{"formula": "Ta (tantalum metal)", "case": "(001) slab, thickness ~10 Å, Fe replacing the outermost Ta atoms", "xc": "DFT (PBE)", "remark": "doubtful", "maximum local spin moment [μB]": 1.963}
{"formula": "Ga3AlN4", "sg": "Amm2", "case": "neutral Al vacancy, 32-atom cell", "xc": "SCAN", "maximum local spin moment [μB]": 0.530}
{"formula": "BaCuF4", "sg": "Cmc2_1, no. 36", "xc": "HSE06 hybrid DFT", "maximum local spin moment [μB]": 0.842}
{"formula": "delafossite CuInO2", "sg": "R-3m", "case": "Hg substituting for In, 1 in 7", "xc": "DFT (PBEsol)", "maximum local spin moment [μB]": 0.100}
{"formula": "NbO4V", "sg": "Imm2, no. 44", "case": "(100)-oriented surface, thickness t = 5.9 Å", "xc": "HSE06+D3(BJ)", "maximum local spin moment [μB]": 1.341}
{"formula": "Gd2O2Se (gadolinium oxyselenide)", "sg": "P-3m1, no. 164", "case": "(10-11)-oriented surface, thickness t = 6.0 Å", "xc": "DFT (PBEsol)", "maximum local spin moment [μB]": 6.756}
{"formula": "F6FeLiRb2", "sg": "P-3m1, no. 164", "case": "(11-20)-oriented surface, thickness t = 6.1 Å", "xc": "DFT (PBE)", "maximum local spin moment [μB]": 3.920}
{"formula": "CrSBr (chromium sulfur bromide)", "sg": "Pmmn, no. 59", "xc": "LDA+U", "maximum local spin moment [μB]": 2.986, "measured": "ordered moment = 3.09 μB (for Cr, at 1.8 K, by neutron diffraction, on a powder)"}